Task: estimate the PBEsol result for GaMg$_2$N$_4$P [Pmn2$_1$] (under biaxial strain of -1.6% in the (001) plane) (remark: without LO-TO splitting).
Answer: ω$_{max}$(Γ) 933 cm-1

Task: estimate the PBEsol result for Ba$_3$O$_7$Sr$_4$ [Immm].
Answer: computed VBM–CBM gap 2.30 eV

Task: estimate the r2SCAN result for Sn [P2$_1$/m].
Answer: mean Sn-site bond distance (CN = 4) 2.852 Å

Task: estimate the r2SCAN result for BGe$_2$Mo$_6$ [P-31m].
Answer: DOS within ~0.4 eV of E$_F$ 0.639 states/eV per atom and frequency of the highest optical mode at Γ in the computed cell 650.1 cm-1

Task: estimate the optB88-vdW result for B$_2$Ru$_3$Sc [P6/mmm].
Answer: DOS within ~0.2 eV of E$_F$ 0.612 states/eV per atom

Q: What does PBEsol give for Al$_7$C$_2$GaO$_8$ [Cm] (remark: doubtful)?
A: The hole effective mass (harmonic mean over directions) is 5.746 m0.

Task: estimate the G0W0+BSE result for Sr2ZnO3 [Immm].
Answer: electron–hole binding energy of the lowest direct excitonic state 0.493 eV and refractive index at 589 nm including excitonic effects 2.119

Task: estimate the MACE-MPA-0 (machine-learned potential) result for GaSc$_2$ [I4/mmm] (remark: without LO-TO splitting).
Answer: ω$_{max}$(Γ) 186 cm-1

Q: What does PBEsol give for Cd$_2$MgSe$_5$Zn$_2$ [Imm2]?
A: The electron effective mass is 0.10 m0.

Task: estimate the r2SCAN result for Ge$_2$Pb$_3$Se$_2$Te$_3$ [Imm2].
Answer: formation enthalpy -0.33 eV atom⁻¹

Q: What does rVV10 give for Si3GeCl8 [Pm]?
A: The average volume per atom is 27.5 Å³ per atom.

Task: estimate the r2SCAN result for AgCdCuSiTe$_4$ [I-4].
Answer: unit-cell edge length a 6.264 Å, lattice constant c 12.11 Å, calculated density 5.750 g/cm^3 and mean nearest-neighbour distance 2.620 Å

Q: What does r2SCAN give for BaCaMoO$_6$Sr [F-43m]?
A: The average volume per atom is 14.5 Å³ per atom.

Q: What does r2SCAN+D3(BJ)-ATM give for RbScSe$_2$ [R-3m]?
A: The average volume per atom is 27.2 Å³ per atom.

Task: estimate the HSE06 result for Cu$_3$SiY$_2$ [R-3m].
Answer: computed VBM–CBM gap 0.00 eV

Q: What does PET-OMAD-S (machine-learned potential) give for ZnBAlS4 [I-4]?
A: The B$_0$ is 64 GPa.

Q: What does LDA give for Ba$_3$CaS$_4$ [P4/mmm]?
A: The average volume per atom is 29.0 Å³ per atom.

Q: What does mBEEF give for SnHfO3 [R3m] (-1.5% biaxial strain in the (0001) plane)?
A: The average volume per atom is 14.0 Å³ per atom.

Task: estimate the r2SCAN result for AcInLi$_2$SSe$_3$ [Cm].
Answer: electron effective mass 0.55 m0

Q: What does PET-MAD-S 1.6 (machine-learned potential) give for Ba$_2$Li [I4/mcm]?
A: The average volume per atom is 50.2 Å³ per atom.

Q: What does PET-OMat-S (machine-learned potential) give for C$_5$Mo$_2$Si$_3$ [R3m] (under biaxial strain of +2% in the (0001) plane)?
A: The energy difference ΔE with respect to the unstrained lattice is 10.52 meV atom⁻¹ and the average in-plane stress (σ$_{xx}$ + σ$_{yy}$)/2 (tensile > 0) is 7.232 GPa.

Task: estimate the PBEsol result for HgKLiSe$_2$ [I-4m2].
Answer: second-order elastic constant C$_{13}$ 13.54 GPa, second-order elastic constant C$_{33}$ 41.87 GPa, second-order elastic constant C$_{44}$ 4.94 GPa, ν$_{VRH}$ 0.321, isotropic aggregate V$_P$ 2.708 km/s and polycrystalline transverse sound velocity 1.390 km/s

Q: What does PBEsol give for CdCu2SSeSnTe2 [Cm]?
A: The DOS within ~0.4 eV of E$_F$ is 0.157 states/eV per atom, the isotropic shear modulus μ (Hill approximation) is 20.51 GPa, the Hill-averaged Young's modulus is 55.06 GPa, the frequency of the highest optical mode at Γ in the computed cell is 285.5 cm-1, the Cu$_2$CdSnSe$_2$Te$_2$–Cu$_2$CdSnS$_2$Te$_2$ mixing energy (Fmm2 endmembers as reference) is -2.076 meV atom⁻¹ and the ν$_{VRH}$ is 0.342.

Q: What does r2SCAN+rVV10 give for CHfSbTi [P6$_3$mc]?
A: The formation enthalpy is -0.84 eV atom⁻¹.

Task: estimate the rVV10 result for BiIn$_2$S$_2$Sb [Cm] (remark: doubtful).
Answer: hole effective mass (harmonic mean over directions) 0.405 m0

Q: What does HSE06 give for HgMn$_3$S$_3$Te [Pmm2] (keeping the Mg$_3$HgS$_3$Te lattice)?
A: The maximum site-projected spin moment is 4.569 μ_B.

Q: What does LDA give for Au$_2$Ba$_5$O$_8$ [I4/mmm]?
A: The computed VBM–CBM gap is 1.22 eV.

Task: estimate the AM05 result for CuNiRu [P4mm] (remark: doubtful: it includes the strain energy of another functional's geometry).
Answer: formation enthalpy 0.24 eV atom⁻¹

Q: What does PBEsol+D4 give for RbMgH2F [P4/mmm] (+2.25% uniaxial strain along [110]) (remark: without LO-TO splitting)?
A: The ω$_{max}$(Γ) is 1071 cm-1.

When Nb6C5 (C2/m) is measured, the volume is 12.00 Å³/atom (diffraction).
Q: What does vdW-DF3-opt2 give for monoclinic Nb6C5 [C2/m]?
A: The average volume per atom is 12.1 Å³ per atom.

Q: What does PET-OMat-S (machine-learned potential) give for Mn$_7$Pd [Im-3m]?
A: The formation enthalpy is 0.13 eV atom⁻¹.

Task: estimate the MACE-MPA-0 (machine-learned potential) result for PdSiZr [P-62m].
Answer: average volume per atom 16.6 Å³ per atom